DFT-r2SCAN gives MnAs2O6 [P-31m] a volume per atom of 10.5 Å^3/atom.

Measurements on C6H2Cl2O4 (P21/c) at ambient pressure find a volume of 12.31 Å³/atom (100 K, diffraction). HSE06+D3(BJ) predicts that C6H2Cl2O4 [P21/c] (at 1.5 GPa) has a volume per atom of 11.5 Å^3/atom.

MACE-MPA-0 (machine-learned potential) gives Li3ClI2 [Imm2] a volume per atom of 29.0 Å^3/atom.

DFT-r2SCAN gives U2NiHgSn2 [P-6m2, No. 187] (remark: doubtful) a volume per atom of 21.6 Å^3/atom.

Experimentally, Cd3AsCl3 (Pnma) has a volume of 26.93 Å³/atom (diffraction). DFT-PBEsol predicts that Cd3AsCl3 [Pm] has a volume per atom of 31.5 Å^3/atom.

DFT-PBEsol gives Heusler NbCo2Al (pressurized to 2 GPa) a volume per atom of 12.7 Å^3/atom.

MACE-MPA-0 (machine-learned potential) gives MnGa2Al6 [P-62m, No. 189] (+2% [0001] uniaxial strain) a volume per atom of 15.5 Å^3/atom.

r2SCAN+D3(BJ) gives bismuth selenobromide (BiSeBr) [P2_1/m, No. 11] a volume per atom of 32.0 Å^3/atom.